Calculated properties

SnGe₃Te₄ in Pm-3m
functional: DFT-PBEsol
volume: 27 Å³ per atom

MoTi₃N₂(010) surface in Imm2, 6.2 Å film
functional: DFT-PBEsol
density of states within about 0.2 eV of the Fermi level: 0.993 states/eV per atom

Nb3W in Fm-3m, (110) surface, 6.9 Å film
functional: PET-MAD-S 1.6 (machine-learned potential)
surface energy: 2.5 J/m²

B2 MnV
functional: DFT (LDA)
volume: 11 Å³ per atom
measured: volume 12.19 Å³/atom (diffraction)

WSiGe in P3₂12
functional: DFT-r2SCAN
volume: 14 Å³ per atom

Ge₄Si in Imma, neutral Si on the Ge site (site 4 of 4), 30-atom cell, Si-rich
functional: DFT-PBE
remark: doubtful: it includes the strain energy of another functional's geometry
formation energy: 0.0 eV

zirconium disilicide in C2/c, Nb substituting for Zr, 1 in 10
functional: rev-vdW-DF2
density of states within about 0.4 eV of the Fermi level: 0.291 states/eV per atom

In₂Pt in Fm-3m, Au substituting for Pt, 1 in 8
functional: DFT-r2SCAN
density of states within about 0.4 eV of the Fermi level: 0.390 states/eV per atom

Ni₂PAs(11-20) surface in P-6m2, 7.0 Å film
functional: rVV10
remark: doubtful: it includes the strain energy of another functional's geometry
surface energy: 1.1 J/m²

SnSiO4 in Cmmm, (010) surface, 9.8 Å film
functional: PBE+D3(BJ)
ionization energy: 6.9 eV

digallium trisulfide(11-20) surface in R-3c, 6.2 Å film
functional: DFT-PBE
mean distance to the nearest neighbour: 2.314 Å
distance between the film's outermost nuclei: 5.290 Å
shortest distance between two atoms: 2.286 Å

SiSn(001) surface in Pmma, 12.2 Å film, hydrogen-capped
functional: DFT-HSE06
electron affinity: 3.8 eV

Hf₂SSe₃ in Pm, isolated sheet, 1 layer
functional: r2SCAN+rVV10
remark: doubtful: it includes the strain energy of another functional's geometry
formation energy: -1.6 eV per atom

Hg₆SeTe₅(010) surface in Cm, 13.7 Å film
functional: PET-OMAD-S (machine-learned potential)
surface energy: 0.1 J/m²

CoPtGeSi in P21, (100) surface, 8.9 Å film
functional: DFT-PBE
work function: 4.5 eV

CuAl₂, (101) surface slab, about 10 Å thick, with Pt for the outermost Cu
functional: DFT-PBE
remark: doubtful
density of states within about 0.2 eV of the Fermi level: 0.366 states/eV per atom